Computed values

According to GFN1-xTB (tight binding), hexagonal B₆N₅P (P6̄2m, No. 189) (remark: doubtful) has a directionally averaged hole effective mass (harmonic mean) of 0.527 m_0.

According to DFT (LDA), a sheet of BiInTe₃ has an average in-plane Young's modulus of the sheet of 49.72 N/m.

At the DFT-PBEsol level, monoclinic Nb₃AsP₂ (C2, No. 5) (-0.8% biaxial strain in the (001) plane) shows a strain energy of 3.224 meV per atom and a mean in-plane stress σ∥ (positive = tensile) of -3.760 GPa.

According to DFT-PBEsol, orthorhombic ZrNb₂N₃ (Immm, No. 71) (+1% biaxial strain in the (001) plane) has an atomic volume of 11.0 Å^3/atom.

As measured, CuBiSCl2 (Cmcm) has a band gap of 1.25 eV (orthorhombic Cmcm, powder, UV-vis-NIR diffuse reflectance). According to MS2, orthorhombic CuBiSCl₂ (Cmcm, No. 63) has a calculated lowest direct bandgap of 0.742 eV.

According to MACE-MPA-0 (machine-learned potential), hexagonal CaAu₅ (P6/mmm, No. 191) has an atomic volume of 21.4 Å^3/atom.

At the SCAN level, trigonal In₂GaN₃ (P3m1, No. 156) (remark: doubtful: it includes the strain energy of another functional's geometry) shows a ΔEf of -0.18 eV atom⁻¹.

At the DFT (LDA) level, tetragonal zirconium titanate (I4₁/amd, No. 141) shows an electron effective mass of 1.22 m_0.